We ran HSE06@PBE on the (11-20) facet of Al2CTe [R3m] (5.5 Å thick film) and found that its VBM depth below vacuum is 4.83 eV.
We ran PBEsol on the (010) facet of M'-type yttrium tantalate (5.4 Å thick film) and found that its VBM depth below vacuum is 7.70 eV.
When the (110) facet of zinc blende boron arsenide (15.3 Å thick film) is calculated with PBE+D3(BJ), the VBM depth below vacuum is 5.07 eV.
Experimentally, SnS2 (P-3m1) has an ionisation energy of 6.54 eV. When a two-dimensional structure of 2H-tin(IV) sulfide (2-layer stack) is calculated with PBE+D3, the VBM depth below vacuum is 6.77 eV.
When the (111) surface of cubic BaCl2 [Fm-3m] (12.8 Å film) is calculated with LDA, the VBM depth below vacuum is 7.27 eV.
When a two-dimensional structure of ordered PtS0.5Se1.5 [Pm] (1 layer thick) is calculated with rev-vdW-DF2 (remark: doubtful), the VBM depth below vacuum is 6.16 eV.
When a two-dimensional structure of Pt2ZrSe2S4 is calculated with LDA, the VBM depth below vacuum is 6.06 eV.
Measurements on SiO2 (amorphous) find an ionisation energy of 9.4 eV. We ran PBE on the (0001) surface of α-quartz SiO2 [P3221] (9.1 Å film) and found that its VBM depth below vacuum is 8.36 eV.
We ran HSE06 on a Mg_{Ti}^{×} center in a sheet of magnesium metatitanate (30-atom host supercell) (remark: doubtful) and found that its VBM depth below vacuum is 4.90 eV.
When the (111) facet of silicon (6.3 Å film with H-terminated surfaces) is calculated with LAK, the VBM depth below vacuum is 5.19 eV.
When the (010) facet of aluminium selenide [Cc] (13.4 Å thick film) is calculated with r2SCAN, the VBM depth below vacuum is 6.31 eV.
We ran r²SCAN+rVV10 on the (010) facet of ZnHgMg2O4 [Amm2] (12.0 Å thick film) and found that its VBM depth below vacuum is 5.68 eV.
We ran LDA on a (101) film of ZnGa2S4 (about 9 Å thick (on the ordered crystal's own axes)) and found that its VBM depth below vacuum is 6.46 eV.
We ran PBEsol on the (010) facet of Ga3As2Sb [Cc] (3.6 Å thick film) and found that its VBM depth below vacuum is 5.20 eV.
We ran PBE0@PBE on a two-dimensional structure of monoclinic indium monoselenide (1 layer thick) and found that its VBM depth below vacuum is 6.14 eV.
When the (010) facet of ordered Sc0.5In0.5N [C2/m] (8.0 Å thick film) is calculated with HSEsol, the VBM depth below vacuum is 4.69 eV.
When the (010) facet of ordered Sc0.75In0.25N [C2/m] (6.5 Å thick film) is calculated with PBE, the VBM depth below vacuum is 4.18 eV.
Experiment gives the (110) surface of AlSb (F-43m) an ionisation energy of 5.22 eV ((110) face). When the (110) facet of aluminum antimonide (4.4 Å thick film) is calculated with RPBE+D3, the VBM depth below vacuum is 5.05 eV.
We ran PBEsol on the (010) facet of ordered In0.2Ga0.8P [Cm] (5.8 Å thick film) and found that its VBM depth below vacuum is 5.35 eV.
When the (100) facet of ordered Hf0.5Ti0.5O2 [I-4m2] (7.8 Å thick film) is calculated with PBEsol, the VBM depth below vacuum is 6.89 eV.
We ran HSE06@PBE on the (100) facet of Mg3SSe2 [I-4m2] (6.2 Å thick film) and found that its VBM depth below vacuum is 6.53 eV.
When the (11-20) surface of SnSiGe2 [R3m] (6.2 Å film, hydrogen-capped) is calculated with PBEsol, the VBM depth below vacuum is 4.67 eV.
When the (11-20) surface of Al2PAs [P3m1] (9.9 Å film) is calculated with PBE+D3, the VBM depth below vacuum is 5.46 eV.
We ran PBEsol+D3(BJ) on the (11-20) surface of ZnSiN2 [R3m] (9.3 Å film) and found that its VBM depth below vacuum is 5.43 eV.
When the (001) facet of zirconium oxide [Pnma] (9.7 Å thick film) is calculated with PBEsol, the VBM depth below vacuum is 6.19 eV.
We ran PBE on the (001) facet of monoclinic silver(I) carbonate (4.9 Å thick film) and found that its VBM depth below vacuum is 5.82 eV.
We ran PBE on the (11-20) facet of rhombohedral aluminium carbide (6.7 Å thick film) and found that its VBM depth below vacuum is 4.73 eV.
We ran PBEsol on a (010) slab of ordered Sn0.5Si0.5O2 (~9 Å slab cut parallel to the {100} planes of the tetragonal parent structure) and found that its VBM depth below vacuum is 7.81 eV.
We ran PBE on a sheet of BiI3 and found that its VBM depth below vacuum is 6.60 eV.
When the (110) facet of CaC2-type strontium dicarbide (8.7 Å thick film) is calculated with r²SCAN+D3(BJ), the VBM depth below vacuum is 4.78 eV.
When a two-dimensional structure of antimony(III) sulfide [Pnma] (2-layer stack) is calculated with PBE+D3(BJ), the VBM depth below vacuum is 5.34 eV.
We ran PBE0@PBE on a sheet of HfZrSe4 [C2/m] (1 layer) and found that its VBM depth below vacuum is 6.26 eV.